Q: What does PET-OMAD-S (machine-learned potential) give for the (001) surface plane of tetragonal yttrium rhodium germanide (YRh₄Ge₂) in #136 (9.6 Å thick film)?
A: The surface energy γ is 2.01 J/m2.

Task: estimate the vdW-DF2 result for rhombohedral Pt-Au-Ag compound PtAu₈Ag₆ in #148.
Answer: D(E) averaged from about 0.4 eV below to about 0.4 eV above E_F 0.270 states/eV per atom

Q: What does HSE06 give for the (010) surface plane of monoclinic zirconium molybdenum germanide (Zr₂Mo₃Ge₄) in #14 (10.2 Å thick film) (remark: doubtful: it includes the strain energy of another functional's geometry)?
A: The surface energy γ is 1.93 J/m2.

Task: estimate the r2SCAN result for a Mo_Ta center (site 2 of 3) in trigonal tantalum manganese gallium carbide (Ta₃MnGa₂C₂) in #156 (1/12 substitution).
Answer: D(E) averaged from about 0.4 eV below to about 0.4 eV above E_F 0.338 states/eV per atom, spin polarization near the Fermi level -18.66 % and largest atomic spin magnetic moment 3.028 μ_B

Q: What does rVV10 give for Te substituting for Se (next to 2 Al and 1 As) in AlAsSe3 in C2/m (1 in 18)?
A: The ΔE_sub is 0.69 eV.

Task: estimate the PET-MAD-S 1.6 (machine-learned potential) result for monoclinic zirconium molybdenum tungsten silicide (Zr₄MoW₃Si₄) in #12.
Answer: θ_D from the mean sound velocity 370.0 K

Q: What does PBEsol give for orthorhombic Ba₂SnTeS₆ in #31?
A: The electron effective mass m* is 0.66 m₀.

Q: What does r2SCAN+D3(BJ) give for a 2D slab of rhombohedral copper molybdenum chloride (Cu₂MoCl₆) in #148 (1L)?
A: The formation energy from the elements is -0.85 eV per atom.

Task: estimate the PBEsol result for a Ta_Mg center in MgSiO₃ ilmenite (1/8 substitution).
Answer: net spin magnetisation per cell 3 μ_B and largest atomic spin magnetic moment 1.354 μ_B

Task: estimate the HSE06 result for orthorhombic cobalt nickel indium antimonide (CoNiInSb) in #51 (remark: doubtful).
Answer: average volume per atom 17.6 Å³/atom

Q: What does HSE06 give for monoclinic Au-In-Bi compound Au₃In₂Bi₂ in #12 (remark: doubtful: it includes the strain energy of another functional's geometry)?
A: The formation energy from the elements is -0.04 eV per atom.

Q: What does HSE06 give for hexagonal Ca-V-Ir compound Ca₂VIr₃ in #194?
A: The D(E) averaged from about 0.4 eV below to about 0.4 eV above E_F is 0.494 states/eV per atom.

Q: What does HSE06 give for a neutral V_S center (site 1 of 3) in orthorhombic Ag₂SbBS₄ in #31 (32 atoms per supercell)?
A: The calculated maximum bandgap in the neighbourhood of the Fermi energy is 1.397 eV and the calculated ε(lowest unoccupied) − ε(highest occupied) is 1.397 eV.

Task: estimate the rSCAN result for the (110) surface plane of monoclinic zinc zirconium fluoride (Zn₂ZrF₈) in #12 (11.2 Å thick film).
Answer: ionization potential (IP) 9.09 eV

Task: estimate the r2SCANh result for an As_Se center (site 4 of 4) in monoclinic Mg₃Pb₄S₃Se₄ in #8 (1/12 substitution) (remark: doubtful).
Answer: net spin magnetisation per cell 0.500 μ_B and largest atomic spin magnetic moment 0.147 μ_B

Task: estimate the LDA result for Ba4SnS5 in I4/m.
Answer: average volume per atom 29.4 Å³/atom

Task: estimate the r2SCAN result for a neutral Oᵢ center in tetragonal Zr-Pd-Sn compound ZrPd₁₄Sn in #123 (relative to the pure elements, supercell of 32 atoms).
Answer: E_f -0.16 eV

Task: estimate the HSE06 result for orthorhombic ZnIn₂GeN₄ in #42.
Answer: onset energy of strong light absorption (abs. coeff. 10/μm) 2.284 eV, R at 589 nm 22.09 %, RI at 589 nm 2.737, extinction coefficient at 589 nm 0.295, RI at 193 nm 2.404 and extinction coefficient at 193 nm 0.894

Q: What does PBEsol give for hexagonal lanthanum gold silicide (LaAuSi) in #194?
A: The D(E) averaged from about 0.4 eV below to about 0.4 eV above E_F is 0.589 states/eV per atom, the G_Hill is 42.89 GPa, the Hill Young's modulus E_H is 112.1 GPa, the C11 is 183.6 GPa, the C12 is 75.92 GPa and the C13 is 72.28 GPa.

Q: What does r2SCAN+rVV10 give for the (11-20) surface plane of rhombohedral Ti₂Cr₂C₃N in #166 (5.9 Å thick film)?
A: The surface energy γ is 3.07 J/m2.

Q: What does HSE06 give for a Sn_As center in monoclinic BaPtAs₂O₈ in #12 (1/6 substitution)?
A: The calculated maximum bandgap in the neighbourhood of the Fermi energy is 2.001 eV, the calculated ε(lowest unoccupied) − ε(highest occupied) is 1.413 eV, the net spin magnetisation per cell is 1 μ_B and the largest atomic spin magnetic moment is 0.561 μ_B.

Q: What does WC give for tetragonal Ti-Rh-Co compound Ti₅RhCo₄ in #123?
A: The calculated band gap is 0.00 eV.

Q: What does PBEsol give for the (101) surface plane of tetragonal Ir-In compound IrIn₂ in #140 (10.7 Å thick film)?
A: The D(E) averaged from about 0.2 eV below to about 0.2 eV above E_F is 0.424 states/eV per atom.

Task: estimate the LDA result for a Sn_Sb center (site 2 of 3) in monoclinic In₆Ga₂As₅Sb₃ in #8 (1/6 substitution) (remark: doubtful: it includes the strain energy of another functional's geometry).
Answer: ΔE_sub 0.70 eV

Task: estimate the LDA result for the (100) surface plane of tetragonal Sn₃Ge₂Si in #119 (H-terminated 4.3 Å slab).
Answer: CBM depth below vacuum 3.23 eV

Q: What does r2SCAN+D3(BJ) give for a Cd_Ge center in chalcopyrite ZnGeP₂ in #122 (1/8 substitution)?
A: The calculated maximum bandgap in the neighbourhood of the Fermi energy is 1.116 eV and the calculated ε(lowest unoccupied) − ε(highest occupied) is 0.000 eV.
As measured, undoped ZnGeP2 (I-42d) has a band gap of 2.05 eV (experimental pseudodirect gap quoted from Landolt-Börnstein).

Q: What does r2SCAN give for tetragonal Sr₂ScO₃F in #129?
A: The electron effective mass m* is 0.49 m₀.

Task: estimate the PBEsol result for delafossite CuAlO₂ in #166.
Answer: calculated E_g (direct) 2.523 eV

Q: What does r2SCAN give for the (311) surface plane of L12 PtNi₃ in #221 (4.3 Å thick film)?
A: The D(E) averaged from about 0.2 eV below to about 0.2 eV above E_F is 0.776 states/eV per atom, the spin polarization near the Fermi level is -57.94 % and the largest atomic spin magnetic moment is 1.031 μ_B.

Task: estimate the PBEsol result for the (101) surface plane of tetragonal Ta-Ru-Al compound Ta₂Ru₃Al in #123 (8.8 Å thick film).
Answer: surface energy γ 3.21 J/m2

Task: estimate the PBEsol result for a (10-10) surface slab of La-Ir-Ni-Zn compound La₃IrNi₂Zn₃ (around 12 Å in thickness, indices relative to the ordered structure's axes).
Answer: work function φ 2.72 eV

Task: estimate the HSE06 result for cubic Zn₆GeO₈ in #225.
Answer: calculated band gap 3.11 eV